DFT results

Within HSE06 hybrid DFT, WAsTe (space group #166) is found to have a theoretical bandgap of 0.9 eV.
the hafnium zirconium nitride Hf2ZrN (space group #194) was studied in r2SCAN meta-GGA, where its theoretical bandgap equals 0.0 eV.
Experiment gives TlInSe2 (I4/mcm) a band gap of 1.18 eV (300 K, optical absorption edge). Within HSEsol, thallium indium diselenide (space group #119) is found to have a theoretical bandgap of 1.5 eV.
Within HSEsol, TiK2TeS2 (space group #63) is found to have a theoretical bandgap of 1.4 eV.